Simulation summary

| Compound | Space group | Functional | Remark | ΔHf [eV/atom] | experimental value |
|---|---|---|---|---|---|
| CaIn₃Zn | I4mm | LAK | doubtful: it includes the strain energy of another functional's geometry | -0.26 | - |
| Y₂RuZn₂ | I4/mmm | AM05 | doubtful: it includes the strain energy of another functional's geometry | -0.23 | - |
| MnFeAuC | P2/m | DFT-PBEsol | - | -0.01 | - |
| Ga3AsSb2 | P-4m2 | DFT-r2SCAN | - | -0.28 | - |
| CsNaSe | P42/mmc | DFT-r2SCAN | - | -1.06 | - |
| Sc₃NiGa₃Si₂ | P-62m | WC | - | -0.73 | - |
| In₂AlPSb₂ | I-4m2 | DFT-r2SCAN | - | -0.26 | - |
| PbZrF₆ | Fm-3m | DFT (LDA) | - | -3.42 | - |
| HfSc₃Ga₄Sb₄ | I4mm | PET-OMAD-S (machine-learned potential) | - | -0.53 | - |
| YAlN2 | C2/m | DFT-PBEsol | - | -1.44 | - |
| MgTeO₄ | I-4 | SevenNet-0 (machine-learned potential) | - | -1.48 | - |
| BaAl2Si2O8 | P-3 | WC | doubtful: it includes the strain energy of another functional's geometry | -3.00 | BaAl2Si2O8 (phase not stated): formation enthalpy = -4222.1 kJ/mol (298 K) |
| Pd₂In₃ | P-3m1 | DFT-HSE06 | - | -0.66 | formation enthalpy = -276.1 kJ/mol (powder, 320 K, tin solution calorimetry) |
| tetragonal zircon BiVO4 | I41/amd | revTPSS | doubtful: it includes the strain energy of another functional's geometry | -1.89 | - |
| CdLuNO | Pmma | r2SCAN+D4 | - | -1.71 | - |
| AlVO₄ | C2/m | DFT-HSE06 | - | -2.70 | - |
| LaAgZn₂ | F-43m | MS-B86bl | - | -0.23 | - |
| Hf₂TiNbGe₂ | P-4m2 | DFT-PBEsol | - | -0.72 | - |
| In₆As₅Sb | P-4m2 | DFT-r2SCAN | - | -0.35 | - |
| TiN | P-62m | DFT (LDA) | - | -1.74 | TiN (rock-salt (B1), Fm-3m): formation enthalpy = -338 kJ/mol (293 K) |
| TiCu₃ | Pm-3m | DFT-r2SCAN | - | 0.12 | - |
| PdAlO₂ | R-3m | RPA@r2SCAN | - | -2.25 | - |
| TiTa2AlC2 | P63/mmc | DFT (LDA) | doubtful: it includes the strain energy of another functional's geometry | -0.74 | - |
| Mg3Rh2Au | Cmmm | OFR2 | doubtful: it includes the strain energy of another functional's geometry | -0.51 | - |
| SrAg₂GeSi | I4mm | rev-vdW-DF2 | doubtful: it includes the strain energy of another functional's geometry | -0.34 | - |
| RbNa2SbO4 | I-42m | MACE-MPA-0+D3(BJ) (machine-learned potential) | - | -1.80 | - |
| TiReSi | P-62m | DFT-r2SCAN | - | -0.80 | - |
| LuSeO3F | P21/m | DFT-HSE06 | - | -2.45 | - |
| MgCd₄S₂Se₃ | R3m | DFT-r2SCAN | - | -0.93 | - |
| MgZn₂CdTeSSe₂ | Pm | MS2 | doubtful: it includes the strain energy of another functional's geometry | -0.73 | - |
| TiCrNiAl | F-43m | PET-OMat-S (machine-learned potential) | - | -0.23 | - |
| In2SnTeO8 | Cmmm | MACE-MPA-0+D3(BJ) (machine-learned potential) | - | -1.66 | - |